TaZrW2C3 (R3m)
functional: PET-OMat-S (machine-learned potential)
incompressibility: 256 GPa

Zr2VCr2N5 (R3m)
functional: SevenNet-l3i5 (machine-learned potential)
lowest ω_opt(Γ) (< 0 if imaginary): 85.57 cm^-1

CuAlS2 (P42/m)
functional: PBEsol+D3
remark: doubtful: it includes the strain energy of another functional's geometry
enthalpy of formation: -0.67 eV atom⁻¹

CrB-type YSi (Cmcm)
functional: GGA-PBEsol
mean density of states in a window of roughly ±0.2 eV centred on EF: 0.531 states/eV per atom
average Fermi velocity: 4.315 10⁵ m/s

Ba2Al2O5 (P4/mmm), external pressure of 20 GPa
functional: HSE
remark: doubtful: two programs disagree under PBEsol
calculated band-gap energy: 2.62 eV

CdO (P3m1)
functional: HSE
calculated minimum vertical band gap: 1.058 eV
median optical transition energy: 4.626 eV
experimental value: CdO (Fm-3m): smallest direct gap = 2.3 eV (approximate)

ScF3 (Pm-3m), -2% uniaxial strain along [110]
functional: DFT-LDA
volume per atom: 15.5 Å³/atom
experimental value: unstrained ScF3 (Pm-3m): volume = 16.15 Å³/atom (300 K, diffraction)

W2S3Se (R3m), biaxial ε∥ = -3.6%, (0001) plane
functional: r2SCAN+D3(BJ)
calculated band-gap energy: 1.09 eV